First-principles data

Sn2Ge3O8 (C2/m) by r2SCAN (remark: doubtful) -> lattice parameter a 14.63 Å
ThOI2 (R3m) by rev-vdW-DF2 -> lattice parameter a 4.034 Å, unit-cell edge length c 24.44 Å, ρ 7.260 g/cm3, mean nearest-neighbour distance 2.825 Å
Li4In2Al2Se3S5 (P1) by PBEsol -> lattice parameter a 6.748 Å, unit-cell edge length b 6.765 Å, unit-cell edge length c 8.098 Å, ρ 3.321 g/cm3, mean nearest-neighbour distance 2.354 Å, shortest center-to-vertex distance in the Al coordination polyhedron 2.259 Å
Sc3TiSn2N2 (P3m1) by r2SCAN -> lattice parameter a 3.246 Å, unit-cell edge length c 14.22 Å, ρ 5.733 g/cm3, mean nearest-neighbour distance 2.401 Å
YSc2Hf3N6 (C2/m) by r2SCAN -> lattice parameter a 5.587 Å, unit-cell edge length b 9.677 Å, unit-cell edge length c 5.618 Å, ρ 9.250 g/cm3, mean nearest-neighbour distance 2.233 Å, conventional unit cell angle β 109.3 degrees
Cu3Au-type PtNi3, spins ferromagnetic by PBEsol -> lattice parameter a 3.599 Å, ρ 13.22 g/cm3, mean nearest-neighbour distance 2.545 Å; vs experimental value: PtNi3 (Pm-3m): a = 3.646 Å (295 K)
ScSb3Se6 (R3m), R3m order with 17% unlike pairs by r2SCAN+rVV10 -> lattice parameter a 3.986 Å, unit-cell edge length c 57.78 Å, ρ 5.540 g/cm3, mean nearest-neighbour distance 2.776 Å
VMn3Se6 (R-3), +1.6% biaxial strain in the (0001) plane by r2SCAN -> lattice parameter a 6.545 Å, unit-cell edge length c 17.23 Å, ρ 5.372 g/cm3, mean nearest-neighbour distance 2.563 Å, shortest center-to-vertex distance in the Se coordination polyhedron 2.555 Å, d_max from Se to its first coordination shell 2.642 Å